trigonal tungsten ruthenium nitride (WRu5N3) (No. 156); MACE-MPA-0 (machine-learned potential) (remark: without LO-TO splitting); ω_max(Γ): 458 cm-1
rhombohedral Cd5STe4 (No. 160), uniaxial strain ∥ [1-100]: -1.6%; DFT (r2SCAN) (remark: without LO-TO splitting); ω_max(Γ): 268 cm-1
CrFe2Rh (I4/mmm); MACE-MPA-0 (machine-learned potential) (remark: without LO-TO splitting); ω_max(Γ): 219 cm-1
B20 RuGe, uniaxial strain ∥ [001]: -1%; DFT (PBEsol) (remark: without LO-TO splitting); ω_max(Γ): 302 cm-1
orthorhombic V2Pt intermetallic (No. 69), using the V2Ni cell parameters; hybrid DFT (HSE06) (remark: without LO-TO splitting); ω_max(Γ): 392 cm-1
orthorhombic rubidium silver iodide (Rb3AgI4) (No. 65), using the Rb3InI4 cell parameters; DFT (PBEsol) (remark: without LO-TO splitting); ω_max(Γ): 148 cm-1
La2TeS (P63/mmc); hybrid DFT (HSE06) (remark: without LO-TO splitting); ω_max(Γ): 275 cm-1
Y2H2SeS3 (Pm), +1.5% uniaxial strain along [010]; rVV10 (remark: without LO-TO splitting); ω_max(Γ): 2537 cm-1
hexagonal Al5C3N (No. 186), -1.5% equibiaxial strain in (10-10); DFT (PBEsol) (remark: without LO-TO splitting); ω_max(Γ): 898 cm-1 [measured: unstrained Al5C3N (P63mc): highest zone-centre phonon = 855 cm⁻¹ (powder, Raman backscattering)]
rhombohedral palladium silicide (No. 166); DFT (PBEsol) (remark: without LO-TO splitting); ω_max(Γ): 324 cm-1
tetragonal scandium iron gold carbide (Sc2FeAuC) (No. 123), at 4 GPa; DFT (PBEsol) (remark: without LO-TO splitting); ω_max(Γ): 869 cm-1
LiNbO3-type magnesium metasilicate; rigid-ion Morse (force field) (remark: without LO-TO splitting); ω_max(Γ): 950 cm-1 [measured: MgSiO3 (R-3): highest zone-centre phonon = 802 cm⁻¹ (powder, 293 K, Raman spectroscopy)]